Calculated properties

| Formula | Symmetry | Case | Method | Remark | Result | experiment |
|---|---|---|---|---|---|---|
| SrGaTaO5 | C2/c | - | hybrid DFT (HSE06) | - | lattice parameter a 6.963 Å; unit-cell parameter b 9.243 Å; cell parameter along the c axis 7.507 Å; density 6.319 g/cm3; average nearest-neighbor distance 1.952 Å; angle β between the conventional lattice vectors a and c 114.5 deg | - |
| Ti2NbSiGe5 | #5 | - | DFT (r2SCAN) | - | lattice parameter a 4.904 Å; unit-cell parameter b 8.472 Å; cell parameter along the c axis 6.759 Å; density 6.858 g/cm3; average nearest-neighbor distance 2.642 Å; angle β between the conventional lattice vectors a and c 90.05 deg | - |
| tetragonal Na$_{3}$TaSe$_{4}$ | I-42m | - | DFT (PBEsol) | - | lattice parameter a 6.443 Å; cell parameter along the c axis 12.30 Å; density 3.680 g/cm3; average nearest-neighbor distance 2.579 Å | - |
| trigonal La$_{3}$TiAl$_{2}$O$_{9}$ | P-3m1 | +1.5% biaxial strain in the (11-20) plane | DFT (r2SCAN) | - | lattice parameter a 5.470 Å; cell parameter along the c axis 6.747 Å; density 6.391 g/cm3; average nearest-neighbor distance 2.052 Å; minimum first-shell coordination distance d$_{min}$ of Al 1.879 Å; maximum first-shell bond length around aluminum 1.931 Å | - |
| orthorhombic Ag$_{4}$InGa | Cmcm | - | DFT (r2SCAN) | - | lattice parameter a 8.641 Å; unit-cell parameter b 10.99 Å; cell parameter along the c axis 4.570 Å; density 9.428 g/cm3; average nearest-neighbor distance 2.798 Å; minimum first-shell coordination distance d$_{min}$ of Ga 2.661 Å | - |
| NbWCN | P3m1 | at 9 GPa | DFT (r2SCAN) | - | lattice parameter a 3.023 Å; cell parameter along the c axis 10.65 Å; density 11.93 g/cm3; average nearest-neighbor distance 2.158 Å; minimum first-shell coordination distance d$_{min}$ of C 2.082 Å; maximum first-shell bond length around carbon 2.283 Å | - |
| Ni3Au2CuSn2 | Pm | -1.2% uniaxial strain along [100] | DFT (r2SCAN) | - | lattice parameter a 5.345 Å; unit-cell parameter b 4.460 Å; cell parameter along the c axis 5.601 Å; density 12.13 g/cm3; average nearest-neighbor distance 2.591 Å; minimum first-shell coordination distance d$_{min}$ of Cu 2.579 Å | - |
| rhombohedral Hg$_{7}$Se$_{6}$Te | R3m | at 0.5 GPa | DFT (r2SCAN) | - | lattice parameter a 4.404 Å; cell parameter along the c axis 75.52 Å; density 7.877 g/cm3; average nearest-neighbor distance 2.680 Å; minimum first-shell coordination distance d$_{min}$ of Se 2.646 Å; maximum first-shell bond length around selenium 2.689 Å | - |
| GaAlPSb | P-4m2 | - | DFT (r2SCAN) | - | lattice parameter a 4.104 Å; cell parameter along the c axis 11.64 Å; density 4.226 g/cm3; average nearest-neighbor distance 2.471 Å | - |
| monoclinic FeNb$_{2}$S$_{6}$ | Cm | - | HSE06+D3 | - | lattice parameter a 5.530 Å; unit-cell parameter b 9.579 Å; cell parameter along the c axis 6.418 Å; density 4.423 g/cm3; average nearest-neighbor distance 2.326 Å; angle β between the conventional lattice vectors a and c 106.5 deg | - |
| monoclinic Co$_{2}$Ni$_{3}$Pt$_{3}$Al$_{4}$ | Pm | - | DFT (r2SCAN) | - | lattice parameter a 5.367 Å; unit-cell parameter b 2.778 Å; cell parameter along the c axis 10.62 Å; density 10.61 g/cm3; average nearest-neighbor distance 2.495 Å; angle β between the conventional lattice vectors a and c 102.6 deg | - |
| rhombohedral In$_{2}$Al$_{3}$P$_{5}$ | R3m | - | DFT (r2SCAN) | - | lattice parameter a 3.987 Å; cell parameter along the c axis 48.99 Å; density 3.437 g/cm3; average nearest-neighbor distance 2.410 Å; minimum first-shell coordination distance d$_{min}$ of P 2.353 Å; maximum first-shell bond length around phosphorus 2.558 Å | - |
| bismuthinite (Bi$_{2}$S$_{3}$) | - | at 2 GPa | r2SCAN+D3(BJ) | - | lattice parameter a 11.07 Å; unit-cell parameter b 3.951 Å; cell parameter along the c axis 10.90 Å; density 7.163 g/cm3; average nearest-neighbor distance 2.664 Å; minimum first-shell coordination distance d$_{min}$ of S 2.620 Å | Bi2S3 (Pnma): a = 11.354, b = 3.991, c = 11.188 Å (diffraction, on the paper's own axes); Bi2S3 (bismuthinite, Pnma) at ambient pressure: density = 6.78 g/cm³ (natural mineral) |
| monoclinic Ca$_{2}$La$_{2}$Pd$_{2}$CuAg | Cm | - | DFT (r2SCAN) | - | lattice parameter a 8.086 Å; unit-cell parameter b 8.903 Å; cell parameter along the c axis 5.981 Å; density 6.085 g/cm3; average nearest-neighbor distance 2.908 Å; angle β between the conventional lattice vectors a and c 109.8 deg | - |
| Ru4IrCo | P3m1 | -2.4% uniaxial strain along [11-20] | DFT (PBEsol) | - | lattice parameter a 2.677 Å; cell parameter along the c axis 12.62 Å; density 14.12 g/cm3; average nearest-neighbor distance 2.574 Å; minimum first-shell coordination distance d$_{min}$ of Co 2.520 Å; maximum first-shell bond length around cobalt 2.677 Å | - |
| M-type LuTaO$_{4}$ | C2/c | +1% biaxial strain in the (001) plane | hybrid DFT (HSE06) | - | lattice parameter a 6.991 Å; unit-cell parameter b 10.98 Å; cell parameter along the c axis 5.031 Å; density 9.610 g/cm3; average nearest-neighbor distance 1.956 Å; minimum first-shell coordination distance d$_{min}$ of O 1.864 Å | unstrained LuTaO4 (phase not stated): density = 9.75 g/cm³ |
| rhombohedral AgNi$_{2}$IO$_{6}$ | R3 | -1% biaxial strain in the (0001) plane | hybrid DFT (HSE06) | not the ground state | lattice parameter a 5.208 Å; cell parameter along the c axis 14.67 Å; density 6.480 g/cm3; average nearest-neighbor distance 1.950 Å; minimum first-shell coordination distance d$_{min}$ of Ni 1.999 Å; maximum first-shell bond length around nickel 2.225 Å | - |
| hexagonal PdNi$_{5}$ | P-62m | - | DFT (PBEsol) | - | lattice parameter a 4.351 Å; cell parameter along the c axis 4.092 Å; density 9.896 g/cm3; average nearest-neighbor distance 2.480 Å | - |
| orthorhombic Ru$_{3}$Co$_{2}$Rh$_{3}$ | Pmm2 | - | DFT (r2SCAN) | - | lattice parameter a 2.675 Å; unit-cell parameter b 4.237 Å; cell parameter along the c axis 9.246 Å; density 11.56 g/cm3; average nearest-neighbor distance 2.607 Å; minimum first-shell coordination distance d$_{min}$ of Co 2.592 Å | - |
| tetragonal Co$_{2}$PdSi$_{2}$ | P4/mbm | - | DFT (r2SCAN) | - | lattice parameter a 6.628 Å; cell parameter along the c axis 2.626 Å; density 8.073 g/cm3; average nearest-neighbor distance 2.378 Å; minimum first-shell coordination distance d$_{min}$ of Si 2.342 Å; maximum first-shell bond length around silicon 2.827 Å | - |
| anorpiment (As$_{2}$S$_{3}$) | - | at 1 GPa | r2SCAN+D3(BJ) | - | lattice parameter a 5.716 Å; unit-cell parameter b 8.616 Å; cell parameter along the c axis 10.01 Å; density 3.494 g/cm3; average nearest-neighbor distance 2.255 Å; minimum first-shell coordination distance d$_{min}$ of As 2.249 Å | As2S3 (P-1): a = 5.758, b = 8.717, c = 10.268 Å (single crystal, single-crystal X-ray diffraction, on the paper's own axes); As2S3 (phase not stated) at ambient pressure: density = 3490 kg/m³ |
| orthorhombic FeBi$_{3}$O$_{7}$ | C222$_{1}$ | - | DFT (PBEsol) | not the ground state | lattice parameter a 7.665 Å; unit-cell parameter b 10.48 Å; cell parameter along the c axis 7.373 Å; density 8.911 g/cm3; average nearest-neighbor distance 2.063 Å | - |
| hexagonal La$_{2}$O$_{2}$S | - | +1.5% biaxial strain in the (0001) plane | DFT (r2SCAN) | - | lattice parameter a 4.115 Å; cell parameter along the c axis 6.866 Å; density 5.638 g/cm3; average nearest-neighbor distance 2.518 Å; minimum first-shell coordination distance d$_{min}$ of O 2.382 Å; maximum first-shell bond length around oxygen 2.457 Å | unstrained La2O2S (hexagonal, P-3m1): a = 4.051, c = 6.943 Å, density = 5.81 g/cm³ |
| monoclinic Pt$_{2}$Pd$_{5}$ | C2/m | - | DFT (r2SCAN) | - | lattice parameter a 8.763 Å; unit-cell parameter b 3.921 Å; cell parameter along the c axis 6.188 Å; density 14.54 g/cm3; average nearest-neighbor distance 2.752 Å; angle β between the conventional lattice vectors a and c 97.87 deg | - |
| NaAgBaFeV2O8 | P3m1 | +2% biaxial strain in the (0001) plane | hybrid DFT (HSE06) | - | lattice parameter a 5.637 Å; cell parameter along the c axis 6.856 Å; density 4.874 g/cm3; average nearest-neighbor distance 1.883 Å; ε$_{⊥}$ (normal to the (0001) plane) -1.389 % | - |
| Nb2PdPtGe2 | Pmc21 | - | DFT (PBEsol) | - | lattice parameter a 3.881 Å; unit-cell parameter b 7.518 Å; cell parameter along the c axis 6.431 Å; density 11.20 g/cm3; average nearest-neighbor distance 2.525 Å | - |
| orthorhombic HfTiO$_{4}$ | Pmmn | - | DFT (r2SCAN) | - | lattice parameter a 3.456 Å; unit-cell parameter b 3.496 Å; cell parameter along the c axis 10.32 Å; density 7.732 g/cm3; average nearest-neighbor distance 1.974 Å | HfTiO4 (Pbcn): density = 7.21 g/cm³ |
| monoclinic MoSn$_{3}$S$_{6}$Se$_{2}$ | C2/m | at 3 GPa | DFT (r2SCAN) | - | lattice parameter a 12.52 Å; unit-cell parameter b 7.347 Å; cell parameter along the c axis 7.190 Å; density 4.927 g/cm3; average nearest-neighbor distance 2.504 Å; minimum first-shell coordination distance d$_{min}$ of Sn 2.567 Å | - |
| monoclinic Ge$_{4}$Si$_{5}$C$_{3}$ | Pm | at 8 GPa | DFT (r2SCAN) | - | lattice parameter a 6.056 Å; unit-cell parameter b 3.482 Å; cell parameter along the c axis 8.541 Å; density 4.306 g/cm3; average nearest-neighbor distance 2.011 Å; minimum first-shell coordination distance d$_{min}$ of C 1.879 Å | - |
| KSbI4 | C2/m | +0.75% biaxial strain in the (100) plane | HSE06+D3 | - | lattice parameter a 14.00 Å; unit-cell parameter b 4.496 Å; cell parameter along the c axis 8.771 Å; density 4.141 g/cm3; average nearest-neighbor distance 3.101 Å; minimum first-shell coordination distance d$_{min}$ of I 2.996 Å | - |
| monoclinic LaY$_{3}$Co$_{2}$In$_{2}$ | Cm | +1% biaxial strain in the (001) plane | DFT (r2SCAN) | - | lattice parameter a 15.14 Å; unit-cell parameter b 3.762 Å; cell parameter along the c axis 7.025 Å; density 6.259 g/cm3; average nearest-neighbor distance 2.640 Å; minimum first-shell coordination distance d$_{min}$ of La 2.497 Å | - |
| tetragonal Fe$_{3}$B$_{2}$ | P4/mbm | at 3 GPa | DFT (PBEsol) | - | lattice parameter a 5.417 Å; density 7.587 g/cm3; average nearest-neighbor distance 2.024 Å; minimum first-shell coordination distance d$_{min}$ of Fe 2.131 Å; maximum first-shell bond length around iron 2.156 Å; volumetric strain -1.120 % | - |